DFT results

* trigonal LiGaO₂ (#152): DFT-r2SCAN calculated bandgap energy 3.8 eV [lab value: LiGaO2 (Pna21): band gap = 5.6 eV (powder, optical band gap)]
* CuCo2S3 (C2221): DFT-r2SCAN calculated bandgap energy 0.0 eV
* BiN (P4/nmm): DFT-HSE06 calculated bandgap energy 0.2 eV
* rhombohedral Ag₃BiSe₃ (#161): DFT-HSE06 calculated bandgap energy 1.1 eV
* zinc-blende ZnS (#216): r2SCANh calculated bandgap energy 3.4 eV [lab value: band gap = 3.68 eV (zinc blende, direct, bulk)]
* orthorhombic PbSnS₂ (#26): DFT-r2SCAN calculated bandgap energy 1.1 eV [lab value: PbSnS2 (Pnma): optical gap = 1.05 eV]
* SrAg2SnSe4 (P3121): HSEsol calculated bandgap energy 1.4 eV
* tetragonal Ba₂LuTaO₆ (#139): DFT-HSE06 calculated bandgap energy 4.9 eV
* TlIr2Te2Cl3 (Cmcm): r2SCAN+rVV10 calculated bandgap energy 1.1 eV
* Sc2CBr2 (P-3m1): DFT-HSE06 calculated bandgap energy 1.5 eV
* cubic As (#220): DFT-PBE calculated bandgap energy 0.0 eV [lab value: As (grey amorphous): band gap = 1.2 eV (300 K)]
* tetragonal Cs₂AgCl₄ (#139): HSEsol calculated bandgap energy 0.0 eV